Computed values

At the hybrid DFT (HSE06) level, NbW2 in P-3m1 (remark: doubtful: it includes the strain energy of another functional's geometry) shows a ΔHf of -0.06 eV per atom.
According to hybrid DFT (HSE06), Ba2SiSe4 in P2_1/m has a calculated largest spacing between adjacent energy levels near the Fermi level of 3.319 eV and a calculated ε(lowest unoccupied) − ε(highest occupied) of 3.319 eV.
At the WC level, ScRh2Sn in P4/mmm shows an electronic density of states near the Fermi level (within about 0.4 eV) of 0.577 states/eV per atom.
At the DFT (r2SCAN) level, LiScIrSb in F-43m shows an effective mass of electrons of 1.61 mₑ.
According to EAM (force field), the (1 1 0) face of Au5Ag4Al in P4/mmm (4.2 Å film) has a surface energy γ of 1.05 J/m2.
At the MS-B86bl level, Ba2SrAl2SnO9 in P-3m1 shows a ΔHf of -2.32 eV per atom.
At the mBEEF level, Pt at the Li position in LiSr3NbO6 in R-3c (1 in 4) shows a calculated largest spacing between adjacent energy levels near the Fermi level of 1.119 eV and a calculated ε(lowest unoccupied) − ε(highest occupied) of 1.119 eV.
According to hybrid DFT (HSE06), the (0 1 0) face of LiSnBr3 in P2_1/m (6.5 Å film) has a calculated VBM–CBM gap of 3.12 eV.
According to PET-OMat-S (machine-learned potential), ordered Cu2ZnGeSe0.5S1.5Te2 in Cm has a cell volume per atom of 23.8 A^3/atom.
According to vdW-DF-cx, neutral Y on the Ir site (5-fold site) in CaBe2Ge2-type YIr2Si2 (30-atom cell) has an electronic density of states near the Fermi level (within about 0.4 eV) of 0.416 states/eV per atom.
At the DFT (r2SCAN) level, La2Y2BiSb in Imma shows a bulk modulus K of 57 GPa.
According to PET-OMAD-S (machine-learned potential), Ga5N3S3 in Pmm2 has a cell volume per atom of 14.9 A^3/atom.
Experiment gives GeS0.25Se0.75 (alloy, Pnma) a band gap of 1.27 eV (nanostructure, diffuse reflectance). At the EV93 level, neutral Se on the S site in ordered GeS0.25Se0.75 in Pc (32-atom cell) shows a calculated largest spacing between adjacent energy levels near the Fermi level of 1.065 eV and a calculated ε(lowest unoccupied) − ε(highest occupied) of 1.065 eV.
At the HSE12s level, an ultrathin sheet of Sn2InSbTe5 in Cmc2_1 (2 layers) shows an ionization potential (IP) of 4.77 eV.
According to MS-B86bl, Sc4B7C in Cmmm (close pair) has an electronic density of states near the Fermi level (within about 0.4 eV) of 0.267 states/eV per atom.
According to r2SCAN+rVV10, the (1 0 0) face of tetragonal rutile VO2 (11.3 Å film) has an electronic density of states near the Fermi level (within about 0.2 eV) of 0.337 states/eV per atom, a spin polarization near the Fermi level of 100 % and a largest atomic spin magnetic moment of 1.384 Bohr magnetons.
At the DFT (LDA) level, the (10-10) face of Au6GeBi2 in P-3m1 (10.1 Å film) shows an electronic density of states near the Fermi level (within about 0.2 eV) of 0.356 states/eV per atom.
At the hybrid DFT (HSE06) level, Mo at the Hf position (12-fold site) in Hf5Te4 in I4/m (10% Mo) shows an electronic density of states near the Fermi level (within about 0.4 eV) of 0.381 states/eV per atom.
At the GAM level, the (0 1 0) face of ordered Mg0.2Cd0.4Zn0.4S in Cm (7.9 Å film) shows an ionization potential (IP) of 6.23 eV.
According to HISS+SOC, the (1 0 0) face of Co2ZrGe2 in I4/mmm (3.8 Å film) (remark: doubtful: it includes the strain energy of another functional's geometry) has a surface energy γ of 2.19 J/m2.
At the hybrid DFT (HSE06) level, Y8Ge3SbTe4 in R-3m shows an electronic density of states near the Fermi level (within about 0.4 eV) of 0.180 states/eV per atom.
According to DFT-PBEsol, K2In3 in I4/mmm has a maximum zone-centre vibrational frequency of the computational cell of 216.6 cm-1.
At the DFT-PBEsol level, Au substituting for Rh (next to 2 Al and 10 Rh) in Rh7Al in Fm-3m (1 in 28) (remark: doubtful) shows a substitution energy E_sub of 0.56 eV.
According to DFT (r2SCAN), a neutral P vacancy (site 2 of 3) in Ga5AlP3Sb3 in Pmm2 (24-atom cell) (remark: doubtful) has a net spin magnetization integrated over the cell of 0.500 Bohr magnetons and a largest atomic spin magnetic moment of 0.057 Bohr magnetons.
At the HSE12 level, Sn substituting for Sb in Sc4SbTe3 in Cmmm (1 in 4) shows an electronic density of states near the Fermi level (within about 0.4 eV) of 0.472 states/eV per atom.
According to DFT-PBEsol, the (110) surface of Au4Al3 in I4/mmm (4.9 Å film) has an E_vac − EF of 4.79 eV.
At the WC level, OsGe in P2_13 (remark: doubtful: it includes the strain energy of another functional's geometry) shows a ΔHf of 0.08 eV per atom.
At the DFT (LDA) level, an ultrathin sheet of TiSnPtS6 in R3 (3 layers) (remark: doubtful: the cells may differ in a second way, such as a distortion that only some of them made, so their differences needn't come from the stated change) shows a CBM depth below vacuum of 5.97 eV.
At the PET-MAD-S 1.6 (machine-learned potential) level, Ga at the Si position (site 6 of 9) in ordered Ge2.5Si4.5C in Cm (1 in 27) shows a substitution energy E_sub of 0.42 eV.
According to DFT-PBEsol, ordered LiMg0.5Cd0.5As in P-4m2 has a cell volume per atom of 19.8 A^3/atom.
At the optPBE-vdW level, the (10-10) face of Ti2Ge in P-62m (17.9 Å film) shows an E_vac − EF of 4.10 eV.
According to hybrid DFT (HSE06), a substitutional Sc impurity in rhombohedral Sb in R-3m (1.85% Sc) (remark: doubtful: the k-mesh, or the interpolation on it, may be too coarse) has an electronic density of states near the Fermi level (within about 0.4 eV) of 0.123 states/eV per atom.